Compound	Symmetry	Method	Volume per atom [Å³/atom]	experiment
InPd$_3$	No. 59	DFT-LDA	15.2	-
CaGaN	P4/nmm	optB86b-vdW	15.8	volume = 16.05 Å³/atom (diffraction)
Br$_5$Ga$_2$HSr	No. 19	DFT (r2SCAN)	31.3	-
Ir$_6$LiMo	No. 187	DFT (r2SCAN)	14.0	-
AgLuPdSn	No. 216	DFT (r2SCAN)	19.4	-
Be$_2$Ga$_2$La	No. 139	DFT (PBEsol)	16.5	-
Mo$_3$Re	No. 166	DFT (r2SCAN)	15.4	-
Be$_6$F$_{30}$K$_8$Li$_6$Si	No. 200	r2SCAN+rVV10	15.8	-
AuO$_4$VZn	No. 82	DFT (r2SCAN)	15.2	-
AgLiNa$_2$Te$_2$	No. 72	r2SCAN+rVV10	28.8	-
dicobalt phosphide	No. 225	DFT (r2SCAN)	11.1	Co2P (Pnma): volume = 10.92 Å³/atom (diffraction)
C$_2$La$_2$Re	No. 62	DFT (PBEsol)	18.6	-
BrSbTe	No. 62	r2SCAN+D4	33.3	-
BaH$_6$KSc	No. 174	r2SCAN+rVV10	13.3	-
silver bismuth tetraiodide	No. 10	r2SCAN+D4	38.7	-
lead bromochloride	No. 62	r2SCAN+rVV10	29.1	-